Calculated properties

When CaGa$_{2}$Sn (space group No. 123) is calculated with DFT-r2SCAN, the lattice constant a is 4.504 Å, the lattice constant c is 4.381 Å, the density is 5.573 g/cm³, the mean distance to the nearest neighbour is 3.142 Å and the mean distance from Sn to its 12 nearest neighbours is 3.156 Å.
When Sn3PS4F3 (space group R3) is calculated with BEEF-vdW, the computed widest gap near the Fermi level is 2.224 eV and the computed gap between filled and empty levels is 2.224 eV.
We ran PET-OMat-S (machine-learned potential) on silicon incorporated on the gallium sublattice (site 6 of 7) in Ga$_{7}$P$_{6}$As (space group No. 160) (1 in every 21 substituted) and found that its substitution energy is 0.94 eV.
When sodium incorporated on the tantalum sublattice in 1T-TaS$_{2}$ (25% Na doping) is calculated with TM, the density of states within about 0.4 eV of the Fermi level is 0.253 states/eV per atom.
When the (111) face of L12 TiAl$_{3}$ (space group No. 221) (film thickness 9.1 Å) is calculated with MS-PBEl (remark: doubtful: it includes the strain energy of another functional's geometry), the surface energy is 1.00 J/m².
We ran DFT-r2SCAN on tin incorporated on the magnesium sublattice in Mg$_{2}$YPd$_{5}$ (space group No. 139) (1 in every 8 substituted) and found that its density of states within about 0.4 eV of the Fermi level is 0.314 states/eV per atom.
We ran DFT-HSE06 on the (110) face of Zn$_{3}$Al (space group No. 123) (film thickness 5.9 Å) (remark: doubtful: it includes the strain energy of another functional's geometry) and found that its surface energy is 0.96 J/m².
When nitrogen incorporated on the oxygen sublattice (site 2 of 2) in Ca$_{5}$CoO$_{6}$ (space group No. 12) (1 in every 18 substituted) is calculated with HISS, the computed widest gap near the Fermi level is 3.383 eV, the computed gap between filled and empty levels is 3.383 eV, the net spin moment of the cell is 10 μB and the largest spin moment on one atom is 2.765 μB.
We ran TASK on Cd$_{3}$Hg$_{3}$Zn$_{2}$Se$_{8}$ (space group No. 35) and found that its computed widest gap near the Fermi level is 1.127 eV and its computed gap between filled and empty levels is 1.127 eV.
We ran DFT-PBEsol on a neutral aluminum monovacancy (11-fold site) in Mn$_{2}$Al$_{5}$ (space group No. 166) (cell size N$_{atoms}$ = 28) and found that its mean outward shift of the defect site's first shell of neighbours is -0.177 Å and its largest shift of a host atom is 0.590 Å.
When a neutral sulfur monovacancy in WSSe (space group No. 58) (cell size N$_{atoms}$ = 24) is calculated with rev-vdW-DF2, the computed widest gap near the Fermi level is 0.494 eV and the computed gap between filled and empty levels is 0.494 eV. In the lab, WSSe (P3m1) shows an optical gap of 1.84 eV (film, 1 layer, photoluminescence band centre).
When ruthenium incorporated on the iron sublattice (site 1 of 6) in Fe$_{6}$Pt$_{2}$PdNi (space group No. 99) (16.7% Ru doping) is calculated with optB88-vdW, the density of states within about 0.4 eV of the Fermi level is 1.000 states/eV per atom, the spin polarisation near the Fermi level is -38.12 %, the net spin moment of the cell is 14.29 μB and the largest spin moment on one atom is 2.878 μB.
When CaLa2Zn (space group Immm) is calculated with HISS, the density of states within about 0.4 eV of the Fermi level is 0.738 states/eV per atom.
We ran DFT-HSE06 on the (10-10) face of Ti$_{6}$In$_{2}$O (space group No. 164) (film thickness 5.1 Å) (remark: doubtful: it includes the strain energy of another functional's geometry) and found that its surface energy is 1.79 J/m².
When the (001) surface of Pt6Cu5Sb (space group Immm) (17.8 Å film) is calculated with HSE03, the work function is 5.05 eV.
We ran DFT-HSE06 on Ti$_{3}$Pd$_{4}$Al (space group No. 51) and found that its density of states within about 0.4 eV of the Fermi level is 0.486 states/eV per atom, its spin polarisation near the Fermi level is 27.50 % and its largest spin moment on one atom is 1.034 μB.